First-principles data

crystal & symmetry & system & theory & remark & cell volume per atom [Å³ per atom] & experiment \\
\hline
NaNbO3 & P4mm & - & vdW-DF-cx & - & 12.5 & NaNbO3 (Pbcm): volume = 11.89 Å³/atom (diffraction) \\
Mg5CdZn4Sn2 & I4/mmm & +0.8% biaxial strain in the (001) plane & PET-OMat-S (machine-learned potential) & - & 20.3 & - \\
AgSeF6 & Fm-3m & - & r²SCAN & - & 17.8 & - \\
ScSbCr2O6 & R3 & - & PET-OMat-S (machine-learned potential) & not the ground state & 11.6 & - \\
LaBrI2 & Cmcm & (010) biaxial strain, ε = -1.5% & r2SCAN+D3(BJ) & - & 36.6 & - \\
In3SbSe2 & Immm & at p = 0.5 GPa & GGA-PBEsol & - & 25.2 & - \\
LaZn2As2 & P-3m1 & - & r²SCAN & - & 22.0 & - \\
HfLuNO2 & I2_12_12_1 & - & GGA-PBEsol & - & 12.6 & - \\
Al2GaP2As & I-4m2 & (001) biaxial strain, ε = +3% & PBEsol+D3(BJ) & - & 21.4 & - \\
Y4RuNi3 & P4/mmm & - & PET-OMat-S (machine-learned potential) & - & 19.4 & - \\
Zr2TiS2Se4 & C2/m & (010) biaxial strain, ε = +0.75% & r2SCAN+D3(BJ) & - & 23.7 & - \\
cadmium metaborate & Cccm & -0.8% uniaxial deformation along [100] & r2SCAN+D3(BJ)-ATM & - & 9.3 & - \\
BiAlNb6 & Pm-3 & - & r²SCAN & - & 18.4 & - \\
RuLaBa2O6 & R-3 & - & GGA-PBEsol & not the ground state & 15.3 & RuLaBa2O6 (P-1): volume = 15.59 Å³/atom (diffraction) \\
Al4GaP5 & I-4 & (110) biaxial strain, ε = +1% & r²SCAN & - & 20.8 & - \\
Sr3Ag2Mg2P4 & P-3m1 & - & GGA-PBEsol & - & 22.7 & - \\
MgZnSe2 & P3m1 & -2% uniaxial strain along [0001] & GGA-PBEsol & - & 24.0 & - \\
Mg3ZnO4 & P-6m2 & +0.75% biaxial strain in the (0001) plane & PET-OMat-S (machine-learned potential) & - & 11.6 & - \\
Hg3MgTe4 & P3m1 & - & B3PW91 & - & 35.3 & - \\
Sc2HfZn & P4/mmm & - & GGA-PBEsol & - & 20.1 & - \\
InTmGd & P6_3/mmc & - & GGA-PBEsol & - & 27.4 & - \\
PbCdSe2 & Pmc2_1 & - & DFT-LDA & - & 30.3 & - \\
CoDySi & P4/nmm & - & MS0 & - & 17.1 & CoDySi (Pnma): volume = 16.86 Å³/atom (diffraction) \\
H3SBr & R3m & -3% uniaxial strain along [1-100] & HSE06+D3 & - & 15.9 & - \\